Crystal; Space group; Case; Functional; Remark; Result; experiment
Pb3Sn2SeTe4; I4mm; at 6 GPa; GGA-PBEsol; -; volume 28.4 Å³/atom; -
CsRbScInO4; P2/m; on the lattice of CsRbTlInO4; r²SCAN; -; computed Eg^dir 2.988 eV; -
KNa2PO3S; Cm, #8; -1% biaxial strain in the (001) plane; MACE-MPA-0 (machine-learned potential); -; "energy difference ΔE with respect to the unstrained lattice 0.570 meV atom⁻¹; avg. in-plane stress (+ = tension) -0.537 GPa"; -
MoCu2Ag; P4/mmm, #123; on the lattice of MoPt2Ag; r²SCAN; -; ρλ along the c-axis 20.73 10⁻¹⁶ Ω m²; -
HfV3S3Se5; P3m1, #156; -; HISS; -; net spin moment 0.29 μ_B/atom; -
3R-MoSe2; -; -3% uniaxial strain along [11-20], other dimensions held; DFT-LDA; -; "energy difference ΔE with respect to the unstrained lattice 11.59 meV atom⁻¹; uniaxial stress (tension positive) -6.587 GPa"; -
LuSc5N6; P-3m1, #164; -; PET-MAD-S 1.6 (machine-learned potential); without LO-TO splitting; highest Γ-point phonon frequency 661 1/cm; -
Ti2Se; P63/mmc, #194; on the lattice of Ti2S; r2SCAN+SOC; -; near-Fermi-level density of states (DOS, window half-width ≈ 0.2 eV) 0.555 states/eV per atom; -
CsRb2Na3As2; R-3m; -; HSE; -; volume 38.5 Å³/atom; -
LiCaScF6; P-6; -; r²SCAN; -; E_f -3.96 eV/atom; -
SrCaPtCu; F-43m, #216; -; SG4; -; lowest optical phonon frequency at Γ (imaginary shown as negative) 58.73 1/cm; -
r-BS; R-3m; -; DFT-LDA; -; computed E_gap 1.75 eV; band gap 3.1 eV (rhombohedral layered r-BS, powder, 300 K, UV-visible absorption spectroscopy)
Cu3In; I4/mmm, #139; -; GGA-PBEsol; -; "near-Fermi-level density of states (DOS, window half-width ≈ 0.2 eV) 0.281 states/eV per atom; average Fermi velocity 12.05 10⁵ m/s; intraband plasma frequency ωp (isotropic average) 9.070 eV; unscreened plasma energy in the basal plane 9.075 eV; ħω_p,c 9.060 eV; (ρλ)_avg over directions 7.394 10⁻¹⁶ Ω m²"; -
Sr4SeS3; Cmmm, #65; -; HISS+SOC; -; "direction-averaged hole mass mh (harmonic mean) 0.566 m₀; Voigt–Reuss–Hill shear modulus 34.36 GPa; isotropic Young's modulus in the Voigt–Reuss–Hill (VRH) scheme 84.37 GPa; highest Gamma-point phonon wavenumber of the calculated cell 242.6 1/cm; VRH Poisson's ratio 0.228; polycrystalline longitudinal sound velocity 5.012 km/s"; -
MgCd2HgS4; Amm2; -; HSE03; -; computed Eg^dir 1.682 eV; -
Co3Ga2Ge; Cmmm, #65; +1.2% shear strain between [100] and [001]; HSE; -; "near-Fermi-level density of states (DOS, window half-width ≈ 0.2 eV) 0.278 states/eV per atom; spin polarisation in the vicinity of the Fermi level -4.72 %; largest atomic spin magnetic moment 1.032 μB; energy difference ΔE with respect to the unstrained lattice 0.444 meV atom⁻¹; tangential stress 0.986 GPa"; -
NbB2; Pmmn; -; MACE-MPA-0 (machine-learned potential); -; E_f -0.35 eV/atom; NbB2 (P6/mmm): formation enthalpy -251 kJ/mol
Ta2HfSiC4; P3m1, #156; -; DFT-LDA; doubtful: it includes the strain energy of another functional's geometry; E_f 0.00 eV/atom; -
zinc blende CdSe; F-43m, #216; +1.2% biaxial strain in the (110) plane; HSEsol; -; computed Eg^dir 1.246 eV; unstrained CdSe (sphalerite, F-43m): band gap 1.7 eV (300 K, direct)
Bi2ScAlO6; R3, #146; -; GGA-PBEsol; -; "lowest optical phonon frequency at Γ (imaginary shown as negative) 78.30 1/cm; average high-frequency dielectric constant 6.247; polarization-averaged long-wavelength refractive index 2.499; birefringence (ne − no) -0.072"; -
InAl2N3; P3m1, #156; -; r²SCAN; -; "a-axis lattice constant 3.238 Å; lattice constant c 15.93 Å; density 4.840 g/cm^3; average nearest-neighbor distance ⟨dNN⟩ 1.920 Å; minimum distance from In to its nearest neighbors 2.076 Å; largest In–ligand distance in the first coordination shell 2.188 Å"; -
hexagonal CdTe; -; -; Stillinger-Weber (force field); -; volume 34.4 Å³/atom; CdTe (F-43m): volume 34.01 Å³/atom (diffraction)
CaZn4O5; I4/mmm, #139; -; r²SCAN; -; electron effective mass 0.22 m₀; -
1T-PdSe2; -; at 2 GPa; rVV10; -; lowest optical phonon frequency at Γ (imaginary shown as negative) 101.2 1/cm; -
scheelite-type YVO4; I41/a; -2% uniaxial strain along [001]; PBE0; -; computed E_gap 5.13 eV; unstrained YVO4 (zircon, I41/amd): band gap 3.8 eV (single crystal, optical absorption and reflectance)
Hf3Te; Pm-3n, #223; -; GGA-PBEsol; -; compression modulus 118 GPa; -
CuCoPd2As2; P-4m2; -; HISS; doubtful: the cell isn't fully relaxed; "near-Fermi-level density of states (DOS, window half-width ≈ 0.2 eV) 0.384 states/eV per atom; spin polarisation in the vicinity of the Fermi level -1.70 %; largest atomic spin magnetic moment 1.937 μB"; -
SnO2; Pbca, #61; +1.5% biaxial strain in the (001) plane; r²SCAN; without LO-TO splitting; highest Γ-point phonon frequency 712 1/cm; unstrained SnO2 (rutile (cassiterite), P42/mnm): highest zone-centre phonon 773 cm⁻¹ (Raman)
Ga2NP; R3m, #160; +3% biaxial strain in the (0001) plane, other dimensions held; GGA-PBEsol; -; "energy difference ΔE with respect to the unstrained lattice 20.98 meV atom⁻¹; avg. in-plane stress (+ = tension) 6.737 GPa"; -
GaTe; Fmm2, #42; -; HSE06+D3(BJ); doubtful: it includes the strain energy of another functional's geometry; E_f -0.38 eV/atom; GaTe (C2/m): formation enthalpy -78.8 kJ/mol (298 K, calorimetry)
CaCdCu4O6; Pmm2, #25; -; optB88-vdW; -; E_f -1.27 eV/atom; -
HfZrNi4B4; Cmmm, #65; +2.4% shear strain between [001] and [010]; GAM; -; "near-Fermi-level density of states (DOS, window half-width ≈ 0.2 eV) 0.537 states/eV per atom; energy difference ΔE with respect to the unstrained lattice 3.962 meV atom⁻¹; tangential stress 5.345 GPa"; -